DFT results

DFT (PBE) run on Co2PdNiGe4 [Pm], on the lattice of Pt2PdNiGe4 finished: DOS within ~0.2 eV of E_F = 0.443 states/eV per atom
vdW-DF-C09 run on cubic perovskite SrTiO3, strained +2.25% in shear between [110] and [001] (remark: without LO-TO splitting) finished: highest phonon wavenumber at q = 0 (without LO–TO splitting) = 554 1/cm; vs experiment: unstrained SrTiO3 (cubic perovskite, Pm-3m): highest zone-centre phonon = 546.1 cm⁻¹ (single crystal, 300 K, FTIR reflectivity)
PET-OMAD-S (machine-learned potential) run on MgO [Fm-3m] finished: cell volume per atom = 9.4 Å3/atom; vs experiment: volume = 9.34 Å³/atom (296 K, diffraction)
DFT (PBEsol) run on Sn2Zn3As2O2 [I4/mmm, tetragonal] finished: heat of formation = -0.51 eV/atom